Simulation summary

[GAM] trigonal ordered Mg0.25Zn0.75Te (P3m1, no. 156): calculated energy band gap = 1.42 eV; vs experiment: Mg0.25Zn0.75Te (alloy, F-43m): band gap 2.4 eV (UV-vis-NIR transmittance)
[HISS] monoclinic Sn4Au4Cu3In (100) surface (C2/m, no. 12), 19.9 Å film: calculated energy band gap = 0.00 eV
[HSE06] Hf3TiAs4 (P3m1), (11-20) surface, 5.6 Å film: calculated energy band gap = 0.00 eV
[r2SCAN] Ga2VZr6, (10-10) thin film, about 13 Å thick (on the ordered crystal's own axes), with In for the outermost Ga: calculated energy band gap = 0.00 eV
[CAM-B3LYP] triclinic ordered Al0.5Ga0.5NbO4 (P-1, no. 2): calculated energy band gap = 7.96 eV
[HISS+SOC] tetragonal AgMgBaGe2 (100) surface (I-4m2, no. 119), 6.8 Å film: calculated energy band gap = 0.00 eV
[HSE06] Au7Ag6 (R-3m), (10-11) surface, 13.9 Å film: calculated energy band gap = 0.00 eV
[r2SCAN] tetragonal Al4OsNiB4 (P4/m, no. 83): calculated energy band gap = 0.00 eV
[HSE06] SnGeSeTe (R3m), (010) surface, 10.4 Å film: calculated energy band gap = 0.64 eV
[GW (G0W0@PBEsol)] rhombohedral ordered Hf0.25Zr0.75SeH2 (R3m, no. 160): calculated energy band gap = 1.06 eV
[PBE0] α-SnSe (Pnma): calculated energy band gap = 1.85 eV; vs experiment: band gap 0.88 eV (polycrystal, 95% dense, UV-Vis-NIR reflectance)
[BEEF-vdW] orthorhombic Ni5As2 (010) surface (Ibam, no. 72), 11.2 Å film: calculated energy band gap = 0.00 eV
[PBEsol] orthorhombic Mo5Nb6Ge (001) surface (Immm, no. 71), 6.8 Å film: calculated energy band gap = 0.00 eV
[HSE06] orthorhombic Al3NiRh2Zr2Hf (010) surface (Amm2, no. 38), 12.1 Å film: calculated energy band gap = 0.00 eV
[r2SCAN] Ti5Sb3 (I4/mcm), (101) surface, 12.0 Å film: calculated energy band gap = 0.00 eV
[r2SCAN] Ti4C2SbP (P-6m2), (11-20) surface, 4.8 Å film: calculated energy band gap = 0.00 eV
[HSE06] tetragonal Rh5Ti4Mg (110) surface (P4/mmm, no. 123), 8.8 Å film: calculated energy band gap = 0.00 eV
[HSE06] PbSn2S3 (P-3m1), (11-20) surface, 8.2 Å film: calculated energy band gap = 1.44 eV
[r2SCAN] rhombohedral Cu2NiCo2 (10-11) surface (R-3m, no. 166), 4.3 Å film: calculated energy band gap = 0.00 eV
[LDA] orthorhombic PdAg2O2 (Immm, no. 71): calculated energy band gap = 0.00 eV
[LDA] Li3TaNb2Co3Al3 (Cc) (remark: doubtful: the gap is so narrow that the bands may be crossed or inverted): calculated energy band gap = 0.02 eV
[HSE06] tetragonal Al4CuIr5 (110) surface (P4/mmm, no. 123), 4.2 Å film: calculated energy band gap = 0.00 eV
[DD-r2SCANH] orthorhombic ZnBeTeSe (Pmc21, no. 26): calculated energy band gap = 2.75 eV
[GW (G0W0@PBE)] orthorhombic ordered Cs0.5Rb1.5GeCl3Br (Amm2, no. 38): calculated energy band gap = 2.68 eV
[HISS+SOC] monoclinic Hg2MgSeTe2 (010) surface (Cm, no. 8), 6.8 Å film: calculated energy band gap = 2.19 eV
[r2SCAN] tetragonal Sc5SiSe4 (100) surface (I4/m, no. 87), 8.6 Å film: calculated energy band gap = 0.00 eV
[HSE06] MgCaBa6, (100) thin film, about 10 Å thick ({110} on the underlying tetragonal axes), with Li for the outermost Ca: calculated energy band gap = 0.00 eV
[r2SCAN] tetragonal Ag2Au3 (110) surface (P4/m, no. 83), 4.5 Å film: calculated energy band gap = 0.00 eV
[HSE03] tetragonal SnRuSc2 (P4/mmm, no. 123): calculated energy band gap = 0.00 eV
[HSE06] Ir3Co (Imm2), (100) surface, 4.0 Å film: calculated energy band gap = 0.00 eV
[HSE06] Ca3Ag2Ge4 (C2/m), (010) surface, 4.4 Å film: calculated energy band gap = 0.00 eV
[HSE06] orthorhombic Al2CuNi2Ti (010) surface (Amm2, no. 38), 4.2 Å film: calculated energy band gap = 0.00 eV